DFT results

Mn$_{3}$Ag$_{2}$Al$_{5}$ in P4/mmm by MACE-MPA-0 (machine-learned potential) -> wavenumber of the lowest-lying optical phonon at the Brillouin zone centre (negative if imaginary) 41.66 cm-1
ordered Hf$_{0.5}$Zr$_{0.5}$O$_{2}$ in P$\bar{4}$m2, +1.5% shear strain between [001] and [110] by MACE-MPA-0+D3(BJ) (machine-learned potential) -> wavenumber of the lowest-lying optical phonon at the Brillouin zone centre (negative if imaginary) 69.33 cm-1
Ba$_{2}$PCl in R$\bar{3}$m, +3% uniaxial strain along [1-100] by PET-OMat-S (machine-learned potential) -> wavenumber of the lowest-lying optical phonon at the Brillouin zone centre (negative if imaginary) 65.06 cm-1
CdZnTe2 in P3m1, +3% biaxial strain in the (0001) plane by r²SCAN -> wavenumber of the lowest-lying optical phonon at the Brillouin zone centre (negative if imaginary) 36.61 cm-1
MgGeN$_{2}$ in R$\bar{3}$m, on the lattice of MgSnN2 by PBEsol -> wavenumber of the lowest-lying optical phonon at the Brillouin zone centre (negative if imaginary) 138.9 cm-1
ZrCoP in F$\bar{4}$3m by PET-OMat-S (machine-learned potential) -> wavenumber of the lowest-lying optical phonon at the Brillouin zone centre (negative if imaginary) 259.4 cm-1
InB3O6 in C2 by PBE -> wavenumber of the lowest-lying optical phonon at the Brillouin zone centre (negative if imaginary) 127.6 cm-1
WSSe, 2D sheet, +1.6% biaxial strain in its plane by PBE -> wavenumber of the lowest-lying optical phonon at the Brillouin zone centre (negative if imaginary) 194.6 cm-1
SiGe in Pmna, -1% biaxial strain in the (001) plane by r²SCAN -> wavenumber of the lowest-lying optical phonon at the Brillouin zone centre (negative if imaginary) 76.92 cm-1
K2AgInCl6 in No. 225 by PBEsol -> wavenumber of the lowest-lying optical phonon at the Brillouin zone centre (negative if imaginary) -63.60 cm-1, optical anisotropy Δn (n$_{e}$ − n$_{o}$) 0.000
zinc-blende AlP in F-43m, +2.4% biaxial strain in the (110) plane by PET-MAD-S 1.6 (machine-learned potential) -> wavenumber of the lowest-lying optical phonon at the Brillouin zone centre (negative if imaginary) 408.6 cm-1
NiSi2 in Fm-3m by LDA -> wavenumber of the lowest-lying optical phonon at the Brillouin zone centre (negative if imaginary) 313.2 cm-1
KCuH$_{3}$ in I4/mcm, -1.2% uniaxial strain along [110] by r²SCAN (remark: doubtful: the cells may differ in a second way, such as a distortion that only some of them made, so their differences needn't come from the stated change) -> wavenumber of the lowest-lying optical phonon at the Brillouin zone centre (negative if imaginary) 83.19 cm-1
Sr2HfTaO6 in C2/m by MACE-MPA-0 (machine-learned potential) -> wavenumber of the lowest-lying optical phonon at the Brillouin zone centre (negative if imaginary) 48.94 cm-1
BaZnF$_{4}$ in Cmc2$_{1}$, +0.5% uniaxial strain along [100] by PBEsol -> wavenumber of the lowest-lying optical phonon at the Brillouin zone centre (negative if imaginary) 49.60 cm-1, average high-frequency dielectric constant 2.569, direction-averaged n(0) 1.603 [measured: unstrained BaZnF4 (Cmc21): refractive index = 1.517 (at 530 nm, middle principal value)]
NaZn$_{2}$ in Fd$\bar{3}$m, at 2.5 GPa by PBEsol -> wavenumber of the lowest-lying optical phonon at the Brillouin zone centre (negative if imaginary) 98.53 cm-1
ordered Sn$_{0.25}$Si$_{0.25}$Ge$_{0.5}$ in R3m by PET-OMat-S (machine-learned potential) -> wavenumber of the lowest-lying optical phonon at the Brillouin zone centre (negative if imaginary) 52.27 cm-1
Ti$_{2}$CO$_{2}$ in I$\bar{4}$m2, +3% uniaxial strain along [100], other dimensions held by PBEsol -> wavenumber of the lowest-lying optical phonon at the Brillouin zone centre (negative if imaginary) 160.2 cm-1
PdCuCoSn in P3m1 by PET-OMat-S (machine-learned potential) -> wavenumber of the lowest-lying optical phonon at the Brillouin zone centre (negative if imaginary) 97.50 cm-1
hcp Mg, +2.25% uniaxial strain along [11-20] by LAK -> wavenumber of the lowest-lying optical phonon at the Brillouin zone centre (negative if imaginary) 132.6 cm-1
KNaLi$_{2}$Se$_{2}$ in P4mm by PBE+D3(BJ) -> wavenumber of the lowest-lying optical phonon at the Brillouin zone centre (negative if imaginary) 95.74 cm-1, average high-frequency dielectric constant 4.316, direction-averaged n(0) 2.078, optical anisotropy Δn (n$_{e}$ − n$_{o}$) -0.031
Be in P6$_{3}$/mmc, +0.8% biaxial strain in the (0001) plane by AM05 (remark: doubtful) -> wavenumber of the lowest-lying optical phonon at the Brillouin zone centre (negative if imaginary) 493.9 cm-1
beta-PbO$_{2}$ in P4$_{2}$/mnm by PBEsol -> wavenumber of the lowest-lying optical phonon at the Brillouin zone centre (negative if imaginary) 16.16 cm-1
ordered CdGa$_{1.5}$Al$_{1.5}$ in P$\bar{4}$m2 by PET-MAD-S 1.6 (machine-learned potential) -> wavenumber of the lowest-lying optical phonon at the Brillouin zone centre (negative if imaginary) 43.72 cm-1
HfZr2TaSi4 in Pmm2 by PET-OMat-S (machine-learned potential) -> wavenumber of the lowest-lying optical phonon at the Brillouin zone centre (negative if imaginary) -53.05 cm-1
In$_{2}$SbF in P4/nmm by SevenNet-l3i5 (machine-learned potential) -> wavenumber of the lowest-lying optical phonon at the Brillouin zone centre (negative if imaginary) -51.20 cm-1
ordered AlP$_{0.8}$Sb$_{0.2}$ in I$\bar{4}$ by GFN1-xTB (tight binding) -> wavenumber of the lowest-lying optical phonon at the Brillouin zone centre (negative if imaginary) 91.46 cm-1
Na$_{6}$CTe in Pmmm by WC -> wavenumber of the lowest-lying optical phonon at the Brillouin zone centre (negative if imaginary) -64.27 cm-1
Al$_{6}$N$_{5}$P in P$\bar{6}$m2 by PET-OMat-S+D3(BJ) (machine-learned potential) -> wavenumber of the lowest-lying optical phonon at the Brillouin zone centre (negative if imaginary) -472.8 cm-1
In5P2As2Sb in R3m by PET-OMAD-S (machine-learned potential) -> wavenumber of the lowest-lying optical phonon at the Brillouin zone centre (negative if imaginary) 30.48 cm-1
ordered Ga$_{0.5}$Al$_{0.5}$N in P4/mmm, -1.6% biaxial strain in the (001) plane by PBEsol -> wavenumber of the lowest-lying optical phonon at the Brillouin zone centre (negative if imaginary) 234.4 cm-1, average high-frequency dielectric constant 6.365, direction-averaged n(0) 2.523, optical anisotropy Δn (n$_{e}$ − n$_{o}$) 0.044 [measured: Ga0.5Al0.5N (alloy, P63mc): electronic permittivity = 4.4 (film, in the basal plane, infrared ellipsometry)]
NaI in Fm$\bar{3}$m, +2.4% biaxial strain in the (001) plane by PBE -> wavenumber of the lowest-lying optical phonon at the Brillouin zone centre (negative if imaginary) 79.10 cm-1, average high-frequency dielectric constant 3.269, direction-averaged n(0) 1.808, optical anisotropy Δn (n$_{e}$ − n$_{o}$) 0.000 [measured: unstrained NaI (Fm-3m): electronic permittivity = 3.01 (293 K), refractive index = 1.85 (emission peak 415 nm)]